NbMoCo4 in F-43m by SevenNet-0 (machine-learned potential) => G_VRH 57.91 GPa, Hill-averaged Young's modulus 159.6 GPa, elastic tensor component C11 281.1 GPa, elastic tensor component C12 186.8 GPa, elastic tensor component C44 66.42 GPa
vanadium(II) selenide in Cmcm, under 8 GPa by DFT-PBEsol => highest spin magnetic moment among all atomic sites 1.869 Bohr magnetons
AlLuO3 in P-3m1 by DFT-PBE (remark: doubtful: it includes the strain energy of another functional's geometry) => ΔEf -2.8 eV/atom
Nb3AsP2 in Imm2 by DFT-PBE => unit-cell edge length a 3.385 Å, b 3.386 Å, unit-cell edge length c 34.64 Å, density 6.953 g/cm³, mean NN distance 2.560 Å, min. Nb–1NN distance 2.534 Å
γ′-TaCo3 by DFT-r2SCAN (remark: without LO-TO splitting) => highest phonon wavenumber at q = 0 (without LO–TO splitting) 276 cm⁻¹
GeSb2Se2Te2 in R-3m, (0001)-plane biaxial strain: -3% by DFT-PBEsol => volume per atom 26 Å^3/atom
La4Hf3O12 in R-3 by DFT-PBE => directional harmonic mean hole mass ⟨1/mh*⟩⁻¹ 1.186 m_0
BaCdNi4O8 in Imm2 by DFT-r2SCAN => net spin moment 0.0 μ_B/atom
FePtNi in Imm2 by DFT-PBE => electronic DOS in a window of about ±0.2 eV centered on the Fermi energy 0.810 states/eV per atom, Fermi velocity averaged over the Fermi surface 3.481 10⁵ m/s, spin polarization P close to the Fermi level -48.38 %, highest spin magnetic moment among all atomic sites 2.890 Bohr magnetons
SrCu2N2 in P2/m, (010)-plane biaxial strain: -0.75% by DFT-PBE => electronic DOS in a window of about ±0.2 eV centered on the Fermi energy 0.730 states/eV per atom, strain energy per atom 0.884 meV/atom, direction-averaged in-plane stress σip (positive for tension) -1.269 GPa
Au3Cu3Sn2 in P-6m2, (0001)-plane biaxial strain: +2% by DFT-r2SCAN (remark: doubtful) => strain energy per atom 2.959 meV/atom
CoAg3Cu2Sn6 in P-3m1 by DFT-r2SCAN => volume per atom 20 Å^3/atom
SnGe2Si in Cm, -3% uniaxial deformation along [100] by DFT-PBE => longest Si–X distance (X = first-shell neighbor) 2.637 Å, average Poisson strain 0.609 %
In2AlAs3 in P3m1, fixed In2AlSb3 cell by DFT-PBEsol (remark: doubtful) => G_VRH 21.03 GPa, Hill-averaged Young's modulus 45.23 GPa, elastic tensor component C11 45.47 GPa, elastic tensor component C12 6.98 GPa, elastic tensor component C13 -0.06 GPa, elastic tensor component C33 55.03 GPa
M'-yttrium orthotantalate, initial space group P2/c by DFT-HSE06 => calculated band gap 5.6 eV [measured: optical gap = 5.1 eV (at an unstated temperature, from absorption and luminescence, on a powder)]
Ru3Ni in Pmmm, (001)-plane biaxial strain: +1% by DFT (LDA) => electronic DOS in a window of about ±0.2 eV centered on the Fermi energy 1.206 states/eV per atom, Fermi velocity averaged over the Fermi surface 3.787 10⁵ m/s
NiZn in P4/mmm, fixed PdZn cell by MS2 => net spin moment 0.0 μ_B/atom
In3GaTe2Se2, atomically thin sheet, +2% in-plane uniaxial strain perpendicular to the shortest lattice vector, other dimensions fixed by PBE+D3 => calculated band gap 1.2 eV
MgAgZn2 in Fm-3m, under 4 GPa by PET-MAD-S 1.6 (machine-learned potential) (remark: without LO-TO splitting) => highest phonon wavenumber at q = 0 (without LO–TO splitting) 272 cm⁻¹
BiSeBr in Pnma, +1.6% uniaxial strain along [100] by PBE+D3(BJ) => unit-cell edge length a 8.351 Å, b 4.109 Å, unit-cell edge length c 10.24 Å, density 6.956 g/cm³, mean NN distance 2.858 Å, min. Br–1NN distance 3.064 Å [measured: BiSeBr (Pnma): a = 8.214, b = 4.108, c = 10.477 Å (powder XRD, on the paper's own axes); unstrained BiSeBr (Pnma): density = 6.94 g/cm³ (298 K, X-ray)]
Co2AgCu2 in R-3m by EAM (force field) => volume per atom 13 Å^3/atom
AlB3N4 in R3m, at 1.5 GPa by DFT-PBE (remark: doubtful) => directional harmonic mean hole mass ⟨1/mh*⟩⁻¹ 0.910 m_0
ZnSnPAs in I212121, +0.75% uniaxial deformation along [001] by SevenNet-l3i5 (machine-learned potential) => strain energy per atom 0.215 meV/atom, longitudinal stress in uniaxial tension (+) or compression (−) 0.374 GPa
Nb2V2CN3 in Imm2 by LDA+SOC => electronic DOS in a window of about ±0.2 eV centered on the Fermi energy 0.510 states/eV per atom